DFT results

SrLa2Mg3Pd6Hg3 (F222)
functional: SevenNet-0 (machine-learned potential)
volume: 22.1 Å³ per atom

Co5Ir3Ru4 (C2, No. 5)
functional: DFT (PBEsol)
volume: 12.2 Å³ per atom

Zr2NbPd (P4/mmm)
functional: DFT (r2SCAN)
volume: 19.3 Å³ per atom

wolframite-type NbO4Sc (P2/c, No. 13)
functional: DFT (PBEsol)
volume: 11.5 Å³ per atom

Au2Hg3Y2 (C2/m, No. 12)
functional: DFT (PBEsol)
volume: 22.0 Å³ per atom

CdSe2TeZn2 (P3m1, No. 156)
functional: PET-OMAD-S+D3(BJ) (machine-learned potential)
volume: 25.2 Å³ per atom

Y3C (Immm)
functional: DFT (r2SCAN)
volume: 25.9 Å³ per atom

PdSbTi6 (Pm-3, No. 200)
functional: DFT (PBEsol)
volume: 16.3 Å³ per atom

orthorhombic perovskite GaLaO3
functional: HISS
volume: 11.6 Å³ per atom
lab value: volume = 11.78 Å³/atom (diffraction)

Ba2Sn4TlZn3 (P-4m2, No. 115)
functional: hybrid DFT (HSE06)
volume: 27.5 Å³ per atom

B2CoIrSr (I-4m2, No. 119)
functional: PET-OMat-S (machine-learned potential)
volume: 15.3 Å³ per atom

Fe3Ga3HfIr3Ti2 (Imm2, No. 44)
functional: MACE-MPA-0 (machine-learned potential)
volume: 14.1 Å³ per atom